antiperovskite Mn₃PdN (space group Pm-3m) by PBEsol (remark: not the ground state) -> lattice parameter a 3.855 Å, density 8.267 g/cm3, mean nearest-neighbor separation 2.087 Å; vs measured: a = 3.979 Å (cubic antiperovskite)
CuAl₄ (space group Ccce), external pressure of 5 GPa by PBEsol -> lattice parameter a 5.416 Å, lattice constant b 10.68 Å, c 5.414 Å, density 3.638 g/cm3, mean nearest-neighbor separation 2.402 Å, shortest Al–X distance (X in the first shell) 2.402 Å
Cr₂FeAs₁₂ (space group P2₁/c) by PBE -> lattice parameter a 5.081 Å, lattice constant b 15.15 Å, c 7.747 Å, angle between the a and c axes of the conventional cell 101.6 °
Si₅C₃Ge₂ (space group I-4m2) by r2SCAN -> lattice parameter a 3.361 Å, c 24.67 Å, density 3.835 g/cm3, mean nearest-neighbor separation 2.028 Å, shortest Ge–X distance (X in the first shell) 2.291 Å, largest Ge–ligand distance in the first coordination shell 2.295 Å
1T-TiSe₂, (0001) plane strained biaxially by -0.8% by rev-vdW-DF2 -> lattice parameter a 3.492 Å, c 6.011 Å, density 5.383 g/cm3, mean nearest-neighbor separation 2.549 Å, shortest Se–X distance (X in the first shell) 2.549 Å, largest Se–ligand distance in the first coordination shell 2.549 Å; vs measured: unstrained TiSe2 (hexagonal, P-3m1): a = 3.54, c = 6.007 Å, density = 5.26 g/cm³
KCuH₃ (space group I4/mcm), under uniaxial strain of +2.4% in the [110] direction by PBEsol -> lattice parameter a 5.647 Å, c 6.987 Å, density 3.154 g/cm3, shortest K–X distance (X in the first shell) 2.656 Å, largest K–ligand distance in the first coordination shell 2.825 Å, strain averaged over the two transverse directions -1.168 %
ReO3-type WO₃, under uniaxial strain of +1.2% in the [111] direction by PBE -> lattice parameter a 3.832 Å, density 6.844 g/cm3, mean nearest-neighbor separation 1.916 Å, shortest W–X distance (X in the first shell) 1.916 Å, largest W–ligand distance in the first coordination shell 1.916 Å, strain averaged over the two transverse directions -0.434 %; vs measured: unstrained WO3 (P21/c): density = 7.16 g/cm³ (specific gravity); unstrained WO3 (Pm-3m): a = 3.772 Å (powder)
AgCuAl2 (space group Cm), +1.6% uniaxial strain along [001] by PBE -> lattice parameter a 9.044 Å, lattice constant b 2.979 Å, c 4.655 Å, density 6.061 g/cm3, mean nearest-neighbor separation 2.655 Å, shortest Ag–X distance (X in the first shell) 2.654 Å
corundum-type V₂O₃, under uniaxial strain of -1.5% in the [0001] direction by PBE -> lattice parameter a 4.887 Å, c 14.12 Å, density 5.114 g/cm3, mean nearest-neighbor separation 1.968 Å, shortest O–X distance (X in the first shell) 1.968 Å, largest O–ligand distance in the first coordination shell 2.039 Å; vs measured: unstrained V2O3 (corundum, R-3c): a = 4.952, c = 14.005 Å (298 K); unstrained V2O3 (rhombohedral, R-3c): density = 4.82 g/cm³
NbWSe₄ (space group Cm) by rev-vdW-DF2 -> lattice parameter a 12.89 Å, lattice constant b 3.383 Å, c 5.855 Å, density 7.798 g/cm3, mean nearest-neighbor separation 2.558 Å, angle between the a and c axes of the conventional cell 98.72 °
TiO₂ (space group P4₂/nmc), external pressure of 2 GPa by PBE -> lattice parameter a 3.387 Å, c 5.244 Å, density 4.410 g/cm3, mean nearest-neighbor separation 1.895 Å, mean distance d_avg of the 4 nearest atoms from the Ti site 1.895 Å; vs measured: TiO2 (rutile, P42/mnm) at ambient pressure: density = 4.2 g/cm³
Mg₇ZnO₈ (space group Cmmm), under uniaxial strain of -0.75% in the [100] direction by LDA -> lattice parameter a 5.854 Å, lattice constant b 11.80 Å, c 4.178 Å, density 4.181 g/cm3, mean nearest-neighbor separation 2.072 Å, shortest O–X distance (X in the first shell) 2.066 Å
Ta3NbO10 (space group P4mm) by PBEsol -> lattice parameter a 5.245 Å, c 9.591 Å, density 5.007 g/cm3, mean nearest-neighbor separation 1.906 Å
In₃AlP₃As (space group Aem2), under uniaxial strain of -1% in the [010] direction by PBEsol -> lattice parameter a 8.242 Å, lattice constant b 8.138 Å, c 11.67 Å, density 4.575 g/cm3, mean nearest-neighbor separation 2.446 Å, shortest In–X distance (X in the first shell) 2.533 Å
Pb₂TiNbO₆ (space group P4/mmm), under uniaxial strain of -3% in the [110] direction by PBEsol -> lattice parameter a 3.959 Å, c 8.000 Å, density 8.630 g/cm3, mean nearest-neighbor separation 2.126 Å, shortest Pb–X distance (X in the first shell) 2.709 Å, largest Pb–ligand distance in the first coordination shell 2.923 Å
CoPd (space group P3m1) by PBE -> lattice parameter a 2.678 Å, c 17.17 Å, density 10.29 g/cm3, mean nearest-neighbor separation 2.570 Å, shortest Co–X distance (X in the first shell) 2.459 Å, largest Co–ligand distance in the first coordination shell 2.678 Å
Hf₃Se₄Te₂ (space group P-3m1) by PBE+D3(BJ) -> lattice parameter a 3.759 Å, c 18.84 Å, density 7.970 g/cm3, mean nearest-neighbor separation 2.737 Å
ZrMo₃S₈ (space group Pmm2), (010) plane strained biaxially by +1.2% by PBE+D3(BJ) -> lattice parameter a 3.266 Å, lattice constant b 11.90 Å, c 5.701 Å, density 4.763 g/cm3, mean nearest-neighbor separation 2.431 Å, shortest Zr–X distance (X in the first shell) 2.499 Å
YScTa₂O₈ (space group P2), (001) plane strained biaxially by +0.5% by PBEsol -> lattice parameter a 4.986 Å, lattice constant b 5.679 Å, c 5.158 Å, density 7.104 g/cm3, mean nearest-neighbor separation 1.967 Å, shortest Sc–X distance (X in the first shell) 2.104 Å
Ti3TaSi8 (space group Cm) by PBEsol -> lattice parameter a 7.033 Å, lattice constant b 7.155 Å, c 6.942 Å, density 5.397 g/cm3, mean nearest-neighbor separation 2.488 Å, angle between the a and c axes of the conventional cell 104.7 °
HfTiSi₂O₈ (space group I-4m2), (001) plane strained biaxially by -1.2% by PBE -> lattice parameter a 6.422 Å, c 6.017 Å, density 5.494 g/cm3, mean nearest-neighbor separation 1.702 Å, shortest Hf–X distance (X in the first shell) 2.063 Å, largest Hf–ligand distance in the first coordination shell 2.282 Å
AlB₇P₈ (space group P-6m2) by PBE+D3(BJ) -> lattice parameter a 6.591 Å, c 6.835 Å, density 2.264 g/cm3, mean nearest-neighbor separation 1.882 Å
MgZn₂O₃ (space group Cm), under uniaxial strain of +2.4% in the [100] direction by PBE -> lattice parameter a 12.22 Å, lattice constant b 3.277 Å, c 7.691 Å, density 4.527 g/cm3, mean nearest-neighbor separation 1.997 Å, shortest Mg–X distance (X in the first shell) 1.980 Å
Ba2Mn2Sb2O (space group P63/mmc), -1% uniaxial strain along [0001] by PBE -> lattice parameter a 4.753 Å, c 19.91 Å, density 5.491 g/cm3, mean nearest-neighbor separation 2.569 Å, shortest O–X distance (X in the first shell) 2.005 Å, largest O–ligand distance in the first coordination shell 2.005 Å; vs measured: unstrained Ba2Mn2Sb2O (P63/mmc): a = 4.71, c = 20.04 Å (diffraction)